Simulation summary

MgO(001) surface, slab thickness = 6.2 Å / r²SCAN / calculated electronic band gap 4.15 eV; vs measured: bulk MgO (magnesia, Fm-3m): band gap 7.8 eV
Al2AsBi(11-20) surface (space group P3m1, No. 156), slab thickness = 8.6 Å / PBE+D3 / CBM depth below vacuum 3.68 eV
Hf7ZrC8 (space group P4/mmm, No. 123), neutral N interstitial (N_i), 32-atom simulation cell / PBE / density of states within about 0.4 eV of the Fermi energy 0.206 states/eV per atom
Bi6Sb2SeS11, two-dimensional crystal / PBEsol (remark: doubtful: the k-points may have missed a band edge, or a crossing of bands) / VBM depth below vacuum 6.13 eV
Mo3CrN4(10-10) surface (space group P-3m1, No. 164), slab thickness = 12.3 Å / PBE (remark: doubtful) / density of states within about 0.2 eV of the Fermi energy 0.610 states/eV per atom
Sr2HfZrO6 (space group I4/m, No. 87) / PBE / hole effective mass (harmonic mean over directions) 2.266 m₀
WVS2Se2 (space group P-6m2, No. 187), substitutional Sb on the Se site (Sb_Se), 1 in every 8 substituted / PBE / density of states within about 0.4 eV of the Fermi energy 0.355 states/eV per atom / degree of spin polarisation around EF -4.98 % / max. atomic spin moment ms 0.802 μ_B
CoCu (space group P4/mmm, No. 123) / TPSS / calculated electronic band gap 0.00 eV
Hf2CSn MAX phase (space group P63/mmc), neutral N interstitial, 32-atom cell, from the pure elements / SevenNet-0 (machine-learned potential) / formation enthalpy -0.21 eV
MgZnSn4O10 (space group Amm2, No. 38), substitutional N on the O site (N_O) (next to 3 Sn and 1 Zn), doped with 5% nitrogen / HSE06@PBE / calculated maximum gap around the Fermi energy 2.499 eV / calculated E_gap (HOMO-LUMO) 2.499 eV / net magnetic moment of the simulation cell (spin only) 1 μ_B
AgTaS3 (space group Cmcm, No. 63), substitutional P on the S site (P_S) (4-fold site), doped with 16.7% phosphorus / PBE / cell parameter a 3.324 Å / lattice parameter b 14.59 Å / lattice parameter c 7.728 Å / mean distance between the dopant and its 4 nearest neighbours 2.521 Å / relative change in mean atomic volume -0.798 %
CdI2-type FeI2, substitutional Cu on the Fe site (Cu_Fe), 1 in every 8 substituted / rev-vdW-DF2 / cell parameter a 3.968 Å / lattice parameter c 6.594 Å / mean distance between the dopant and its 6 nearest neighbours 2.802 Å / relative change in mean atomic volume -0.131 %
hexagonal close-packed Rh(0001) surface, slab thickness = 13.2 Å / PBEsol / surface formation energy 2.40 J m-2
Mg3Cu3As4 (space group P-43m, No. 215), neutral Mg self-interstitial (Mg_i), supercell size: 40 atoms, reference: pure elements / PBE / formation enthalpy -2.15 eV
Ga4AlP4As (space group R3m), (11-20) surface, 5.8 Å film / WC / CBM depth below vacuum 5.00 eV
2H-WS2 (space group P63/mmc, No. 194) / LDA (VWN) / calculated Eg^dir 1.746 eV; vs measured: smallest direct gap 1.97 eV (spectroscopic ellipsometry)